compound & symmetry & system & measured & method & cell volume per atom [Å³ per atom] \\
\hline
Cs$_2$CuScCl$_6$ & P$\bar{3}$m1, No. 164 & - & - & PET-OMat-S (machine-learned potential) & 30 \\
WMo2C3 & P-6m2 & +2% uniaxial strain along [1-100] & - & PET-MAD-S 1.6 (machine-learned potential) & 11 \\
SiTa & I$\bar{4}$m2, No. 119 & - & - & PBE & 17 \\
Sn6Ge3Si & R3m & - & - & GFN1-xTB (tight binding) & 29 \\
ordered BiTe$_{0.5}$Se$_{0.5}$ & P3m1, No. 156 & +2% biaxial strain in the (0001) plane & - & PBE+D3(BJ) & 32 \\
cubic BaZrO$_3$ & Pm$\bar{3}$m, No. 221 & -1.5% biaxial strain in the (001) plane & unstrained BaZrO3 (Pm-3m): volume 14.73 Å³/atom (diffraction) & LDA & 14 \\
GaBSb$_2$ & R3m, No. 160 & - & - & LDA & 22 \\
2H-WSe2 & P63/mmc & +2.4% biaxial strain in the (0001) plane & unstrained WSe2 (P63/mmc): volume 20.26 Å³/atom (diffraction) & vdW-DF-C09 & 21 \\